Simulation summary

Task: estimate the rVV10 result for C1 O3 Rb2 in P21/c, #14.
Answer: volume 18 Å³ per atom
Experimentally, it has a volume of 17.97 Å³/atom (diffraction).

Task: estimate the r2SCAN0 result for Ag2 I4 Mo1 O14 in C2/c, #15.
Answer: volume 15 Å³ per atom
In the lab, it shows a volume of 14.80 Å³/atom (293 K, diffraction).

Task: estimate the rVV10 result for hcp Gd in P63/mmc, #194.
Answer: volume 33 Å³ per atom
Experiment gives it a volume of 33.10 Å³/atom (diffraction).

Task: estimate the DFT-PBE result for K4Nb2S11 (potassium niobium sulfide) in Pca21, #29.
Answer: volume 28 Å³ per atom
As measured, it has a volume of 25.87 Å³/atom (293 K, diffraction).

Q: What does MS2 give for TmIn3 in Pm-3m?
A: The volume is 23 Å³ per atom.
When it is measured, the volume is 23.72 Å³/atom (diffraction).

Task: estimate the DFT-HSE06 result for As1 Sb1 in R3m, #160.
Answer: volume 26 Å³ per atom
When As1 Sb1 (R-3m) is measured, the volume is 25.35 Å³/atom (diffraction).

Q: What does DFT-HSE06 give for antifluorite Li2Se?
A: The volume is 18 Å³ per atom.
Experimentally, it has a volume of 18.05 Å³/atom (diffraction).

Task: estimate the rev-vdW-DF2 result for LaNi12B6 (lanthanum nickel boride) in Cmc21, #36.
Answer: volume 10 Å³ per atom
Experiment gives it a volume of 10.37 Å³/atom (diffraction).

Q: What does PET-OMATPES (a learned potential that was trained on r2SCAN), at its own relaxed structure and not DFT's give for Mn5Si3-type Ti5Si3?
A: The volume is 15 Å³ per atom.
In the lab, it shows a volume of 15.57 Å³/atom (diffraction).

Q: What does RPBE give for CeIn3 in Pm-3m?
A: The volume is 27 Å³ per atom.
Experiment gives it a volume of 25.80 Å³/atom (diffraction).

Task: estimate the r2SCAN+D3 result for tellurantimony (Sb2Te3).
Answer: volume 33 Å³ per atom
When Sb2Te3 (R-3m) is measured, the volume is 31.24 Å³/atom (diffraction).

Task: estimate the vdW-DF-cx result for topaz-OH (Al2SiO4(OH)2) in Pnma, #62.
Answer: volume 8 Å³ per atom

Task: estimate the revPBE+D3 result for NaCl-type LaN.
Answer: volume 18 Å³ per atom
Experiment gives it a volume of 18.50 Å³/atom (diffraction).

Task: estimate the DFT-r2SCAN result for tetragonal CsO2 in I4/mmm, #139.
Answer: volume 24 Å³ per atom
As measured, it has a volume of 24.55 Å³/atom (diffraction).

Task: estimate the DFT-PBE result for orthorhombic GeS2 in Fdd2, #43 (remark: it relaxed far from the starting structure).
Answer: volume 30 Å³ per atom
When it is measured, the volume is 24.82 Å³/atom (diffraction).

Task: estimate the rVV10 result for rutile-type CrO2.
Answer: volume 10 Å³ per atom
Experimentally, CrO2 (P42/mnm) has a volume of 9.50 Å³/atom (diffraction).

Q: What does rev-vdW-DF2 give for orthorhombic CsPbBr3 in Pnma, #62 (remark: it relaxed far from the starting structure)?
A: The volume is 40 Å³ per atom.
Experiment gives CsPbBr3 (Pnma) a volume of 39.83 Å³/atom (diffraction).

Q: What does vdW-DF-cx give for Li2 Mo1 O6 Te1 in P21/c, #14?
A: The volume is 12 Å³ per atom.
Experimentally, it has a volume of 12.17 Å³/atom (293 K, diffraction).

Task: estimate the DFT-PBE result for Hg3AsS4Br in P63mc.
Answer: volume 28 Å³ per atom

Task: estimate the rev-vdW-DF2 result for cubic FeV2O4.
Answer: volume 10 Å³ per atom
In experiments on it, the volume is 10.79 Å³/atom (diffraction).

Q: What does LAK give for CuNb3O8 (copper niobium oxide) in P21/c, #14?
A: The volume is 12 Å³ per atom.
As measured, it has a volume of 11.67 Å³/atom (diffraction).

Task: estimate the DFT-r2SCAN result for HoRh2 in Fd-3m.
Answer: volume 17 Å³ per atom
In experiments on it, the volume is 17.06 Å³/atom (diffraction).

Task: estimate the optB88-vdW result for EuCdGeS4 in Ama2.
Answer: volume 24 Å³ per atom

Q: What does AM05 give for C15 PrPt2?
A: The volume is 19 Å³ per atom.
In experiments on PrPt2 (Fd-3m), the volume is 19.09 Å³/atom (diffraction).